Calculations on Y3Au3Ag3AlGa2 [Imm2] with TM (remark: doubtful: it includes the strain energy of another functional's geometry) yield a formation enthalpy of -0.48 eV per atom.
With DFT-PBEsol, we obtain for tetragonal MgPtCu2 [P4/mmm] a bulk modulus B0 of 150 GPa.
Calculations on tetragonal Au2ZnCl4 [I-4] with TM (remark: doubtful: it relaxed to a cell whose proportions differ from the given one's by over 8%) yield an orientationally averaged effective hole mass (harmonic average) of 2.580 m_0.
With SevenNet-l3i5 (machine-learned potential), we obtain for cubic PtSb2 (platinum diantimonide) [Fm-3m] a volume of 24.6 Å³ per atom. In experiments on PtSb2 (Pa-3), the volume is 22.28 Å³/atom (diffraction).
With DFT-PBEsol, we obtain for InGa2AlN2As2 [Pm] (on the lattice of InGa2AlN2P2) a wavenumber of the lowest-lying optical phonon at the Brillouin zone centre (negative if imaginary) of 39.64 1/cm.
With hybrid DFT (HSE06), we obtain for monoclinic Cu2CdSiSeTe3 [Cm] (uniaxial strain ∥ [100]: -3%) a calculated bandgap energy of 1.29 eV.
Calculations on 2H-niobium disulfide (shear strain of +4.5% between the [1-100] and [0001] directions) with r2SCAN+D3(BJ) (remark: without LO-TO splitting) yield a top zone-centre optical mode of 409 1/cm. When unstrained NbS2 (3-layer polytype, R3m) is measured, the highest zone-centre phonon is 450 cm⁻¹ (Raman spectroscopy).
With DFT (LDA), we obtain for CoSnSi [F-43m] (on the lattice of CoAlSi) a magnetization M of 0.00 μ_B/atom.